Simulation summary

Task: estimate the MGGAC result for In3AlAs2Sb2 (P3m1).
Answer: hole mass (harmonic mean over directions) 0.213 m_e

Task: estimate the PBEsol+DMFT result for Rh4Au2Ni5 (P-1) (in the unit cell of Co2Rh4Ni5).
Answer: calculated band gap 0.00 eV

Q: What does r2SCAN-L give for CoMoAs2 (P63/mmc)?
A: The energy of formation is -0.25 eV/atom.

Task: estimate the r2SCAN meta-GGA result for Fe3Al2Sn (P-3m1) (remark: doubtful).
Answer: elastic constant C11 191.6 GPa, elastic constant C12 93.32 GPa, elastic constant C13 50.21 GPa, elastic constant C33 286.5 GPa, elastic constant C44 13.60 GPa and orbital moment of the most magnetic element 0.067 μB

Q: What does DFT (PBEsol) give for Nb6ZnBi2 (P-62m)?
A: The bulk modulus is 143 GPa.

Task: estimate the HSE06 hybrid DFT result for NaMnO2 (P2/c) (+0.75% uniaxial strain along [001]).
Answer: largest spin moment on one atom 3.716 μB
In experiments on unstrained NaMnO2 (C2/m), the ordered moment is 2.92 μB (for Mn, neutron powder diffraction).

Q: What does HSE06 hybrid DFT give for tantalum pentoxide (Ta2O5) (Pmmn) (uniaxial strain ε = -0.5% along [100])?
A: The calculated smallest direct gap is 4.142 eV.
When unstrained Ta2O5 (Amm2) is measured, the band gap is 4.0 eV (powder, diffuse reflectance).

Task: estimate the r2SCAN+D3(BJ) result for krypton (Kr) (P63/mmc) (under an applied pressure of 1 GPa).
Answer: mean electron mass 0.42 m_e
As measured, Kr (solid, Fm-3m) at ambient pressure has an electron mass of 0.5 m_e (from Wannier series of methyl iodide impurity, impurity absorption spectra).

Q: What does PET-OMAD-S (machine-learned potential) give for Sn5S2SeTe2 (R-3m) (+1.6% biaxial strain in (0001), no Poisson relaxation)?
A: The energy relative to the unstrained cell is 4.466 meV/atom and the mean in-plane stress, positive in tension is 1.629 GPa.

Q: What does TM give for Mg6FeS6O2 (I4/mmm)?
A: The largest spin moment on one atom is 1.913 μB.

Q: What does DFT (PBEsol) give for silver selenide (Ag2Se) (Cmcm)?
A: The volume is 21.6 Å³/atom.
Experiment gives Ag2Se (P212121) a volume of 19.80 Å³/atom (diffraction).

Task: estimate the LAK result for CdZn3S3Se (Amm2).
Answer: volume 22.6 Å³/atom